Simulation summary

At the rigid-ion Morse (force field) level, Si2GeO6 (#5) (biaxial ε∥ = -3%, (001) plane) shows a volume of 13.0 Å³/atom.
According to SevenNet-0 (machine-learned potential), hafnium titanate (HfTiO4) (#115) (under an applied pressure of 10 GPa) has a volume of 10.0 Å³/atom.
Experiment gives unstrained ZnSe (F-43m) a volume of 22.55 Å³/atom (diffraction). According to PBEsol, cubic zinc(II) selenide (uniaxially strained by -2.4% along [110]) has a volume of 22.2 Å³/atom.
At the r2SCAN level, AuCu5Sn6 (P-3m1) (+0.75% uniaxial strain along [0001]) shows a volume of 19.4 Å³/atom.
According to PET-OMat-S (machine-learned potential), PdPt2Co3O6 (#12) (biaxial ε∥ = +2.4%, (001) plane) has a volume of 10.9 Å³/atom.
At the r2SCAN level, Sc2BiAlO6 (R3) shows a volume of 11.6 Å³/atom.
When unstrained LaRu3Si2 (P63/m) is measured, the volume is 16.55 Å³/atom (diffraction). At the r2SCAN+SOC level, LaRu3Si2 (#191) (uniaxially strained by -3% along [0001]) (remark: doubtful: it relaxed to a cell whose proportions differ from the given one's by over 8%) shows a volume of 16.5 Å³/atom.
At the PBE level, TaNbRe2 (#10) shows a volume of 16.3 Å³/atom.
According to PBE, RuMn3S8 (#148) has a volume of 14.5 Å³/atom.
According to PET-OMat-S (machine-learned potential), Ni3Ag3Sn2 (Pm) (+3.6% biaxial strain in the (001) plane) has a volume of 16.8 Å³/atom.
In the lab, unstrained NiSi (Pnma) shows a volume of 12.10 Å³/atom (diffraction). According to PBEsol, MnP-type nickel monosilicide (biaxial ε∥ = -1.6%, (001) plane) has a volume of 11.6 Å³/atom.
At the PBE level, GeBiInSe4 (#119) (under an applied pressure of 2 GPa) shows a volume of 26.1 Å³/atom.
At the PBE+D3(BJ) level, HfSeTe (#156) shows a volume of 26.6 Å³/atom.
According to PBEsol, HfVO4 (#65) (biaxial ε∥ = -3%, (001) plane) has a volume of 10.7 Å³/atom.
At the Tersoff (force field) level, SiGe (#12) shows a volume of 21.3 Å³/atom.
According to PBEsol, Li6BiAsO8 (P2) has a volume of 9.3 Å³/atom.